Simulation summary

Calculations on orthorhombic TlCO2H (001) in #52 (8.7 Å slab) with r2SCAN+SOC (remark: doubtful: it includes the strain energy of another functional's geometry) yield a specific surface energy of 0.24 J m⁻².
Calculations on monoclinic Cu7Co (010) in #11 (5.0 Å slab) with HSE06 (remark: doubtful: the result may owe much to the strain of another method's geometry) yield a magnetization M of 0.25 μB per atom.
Calculations on trigonal ordered BeHg0.5Zn0.5Te2 in #156 with r2SCAN yield a computed minimum direct energy gap of 1.107 eV.
Calculations on substitutional Ag on the Cu site (site 2 of 3) in monoclinic InCu2ScO4 in #12 (sublattice concentration 1/8) with HSE06 yield a computed largest energy gap near the Fermi level of 2.472 eV and a computed HOMO-LUMO energy gap ΔE_HL of 2.472 eV.
Calculations on rhombohedral ordered CdS0.6Te0.4 in #160 with PET-MAD-S 1.6 (machine-learned potential) yield a cell volume per atom of 28.9 Å^3/atom.
Calculations on orthorhombic CdAg2GeS4 in #33 with PBEsol+D3 yield a computed largest energy gap near the Fermi level of 0.790 eV and a computed HOMO-LUMO energy gap ΔE_HL of 0.790 eV. In the lab, CdAg2GeS4 (Pna21) shows an optical gap of 2.32 eV (at an unstated temperature, by diffuse reflectance spectroscopy).
Calculations on substitutional Ir on the Rh site in orthorhombic RhZnMgO4 in #74 (sublattice concentration 1/4) with optB86b-vdW yield an electronic density of states near the Fermi level (within about 0.4 eV) of 0.552 states/eV per atom, a degree of spin polarisation around E_F of -11.40 %, a total magnetization of the cell of 1.851 μ_B and a maximum site-projected spin moment of 0.723 μ_B.
Calculations on a neutral O interstitial defect in trigonal Au6SrBa2 in #162 (27-site supercell, all Δμ = 0 relative to the elemental phases) with r2SCAN+D4 yield an E_f of -2.26 eV.
With HSE06, we obtain for Pb substituting for Ga (6-fold site) in Y3Cu2Ga9 in C2/m (1 in 18) (remark: doubtful: it includes the strain energy of another functional's geometry) a substitution energy E_sub of 1.07 eV.
Calculations on tetragonal Ni4Ti in #87 with r2SCAN yield an electronic density of states near the Fermi level (within about 0.4 eV) of 1.203 states/eV per atom, a polycrystalline shear modulus in the Voigt-Reuss-Hill approximation of 73.10 GPa, a VRH-averaged elastic modulus E of 196.6 GPa, a C11 of 296.6 GPa, a C12 of 151.9 GPa and a C13 of 182.8 GPa.
Calculations on the (11-20) surface of LiLuTe2 in P-3m1 (6.3 Å film) with HSE06 yield a mean distance to the closest neighbouring atom of 2.842 Å, a film thickness (nucleus to nucleus) of 4.467 Å and a shortest interatomic distance d_min of 2.772 Å.
Calculations on substitutional W on the Ge site in cubic Co7Ti4Ge6 in #229 (sublattice concentration 1/12) with PBEsol yield an electronic density of states near the Fermi level (within about 0.4 eV) of 0.653 states/eV per atom.
Calculations on a (001) film of Pd3AuSn (about 9 Å thick (on the ordered crystal's own axes), with In for the outermost Sn) with HSE06 yield an electronic density of states near the Fermi level (within about 0.2 eV) of 0.281 states/eV per atom.
With PET-OMat-S (machine-learned potential), we obtain for substitutional I on the Se site in trigonal PtHfS2Se2 in #164 (sublattice concentration 1/8) (remark: doubtful: it includes the strain energy of another functional's geometry) a substitution energy E_sub of 0.70 eV.
With r2SCAN+D3(BJ)-ATM+SOC, we obtain for rhombohedral BiLa2S in #166 an electronic density of states near the Fermi level (within about 0.4 eV) of 0.461 states/eV per atom.
With PBEsol, we obtain for the (010) surface of Ta2Mo2C3 in C2/m (7.7 Å film) a specific surface energy of 3.47 J m⁻².
Calculations on orthorhombic Zn2HgO3 (010) in #43 (15.3 Å slab) with HSE06 yield a computed energy gap of 1.47 eV.
With r2SCAN+D4, we obtain for trigonal AgAu in #164 (remark: doubtful) an electronic density of states near the Fermi level (within about 0.4 eV) of 0.322 states/eV per atom.
Calculations on monoclinic InHg2Se in #12 with PBEsol yield a cell volume per atom of 27.3 Å^3/atom.
Calculations on hexagonal Mn2Hf (10-10) in #194 (8.4 Å slab) with PBEsol yield a specific surface energy of 2.87 J m⁻².
Calculations on substitutional Fe on the Pt site (5-fold site) in triclinic Ga7Pt4Sr3 in #2 (sublattice concentration 1/8) with PET-OMat-S (machine-learned potential) yield a substitution energy E_sub of 2.41 eV.
With r2SCAN, we obtain for Co substituting for Pt (12-fold site) in Ti5Pt3 in P-4m2 (1 in 12) a substitution energy E_sub of 1.99 eV.
With PBEsol, we obtain for orthorhombic Ta2NbZrSiGe in #44 a cell volume per atom of 17.3 Å^3/atom.
With EV93, we obtain for a neutral Al vacancy (site 2 of 5) in In3Al5PAs7 in Pm (32-atom cell) a computed largest energy gap near the Fermi level of 0.954 eV and a computed HOMO-LUMO energy gap ΔE_HL of 0.000 eV.
Calculations on a neutral Hf vacancy in a sheet of TaHf2Se6 (calculated in a cell of 27 atoms) with r2SCAN+SOC (remark: doubtful) yield an electronic density of states near the Fermi level (within about 0.4 eV) of 0.291 states/eV per atom.
With r2SCAN, we obtain for substitutional Sn on the Ta site (7-fold site) in orthorhombic Ta3B4 in #71 (sublattice concentration 1/15) a lattice constant a of 3.114 Å, a lattice parameter b of 3.319 Å, a unit cell dimension c of 14.09 Å, a mean dopant–neighbour distance over the 7 closest atoms of 2.517 Å and a lattice volume change on a per-atom basis of 0.979 %.
Calculations on trigonal RuSrTeO6 in #149 with r2SCAN yield a computed energy gap of 0.40 eV.
Calculations on monoclinic LaInSe3 in #11 with OFR2 yield a computed energy gap of 0.95 eV.
Calculations on CdSn3At8 in Pm with r2SCAN+rVV10 yield an E_form of -0.66 eV/atom.
Calculations on VMnIrNi in Pmmm with r2SCAN (remark: doubtful) yield an electronic density of states near the Fermi level (within about 0.4 eV) of 0.779 states/eV per atom, a degree of spin polarisation around E_F of -34.44 % and a maximum site-projected spin moment of 3.413 μ_B.
Calculations on Bi substituting for Pb (site 3 of 5) in Pb5SnS2Te4 in Pm (1 in 10) with r2SCAN+rVV10 yield a computed largest energy gap near the Fermi level of 0.375 eV and a computed HOMO-LUMO energy gap ΔE_HL of 0.000 eV.
With HSE06, we obtain for substitutional Hg on the In site in rhombohedral Al6InSb7 in #160 (sublattice concentration 1/4) (remark: doubtful) a computed largest energy gap near the Fermi level of 1.064 eV, a total magnetization of the cell of 0.000 μ_B and a maximum site-projected spin moment of 0.000 μ_B.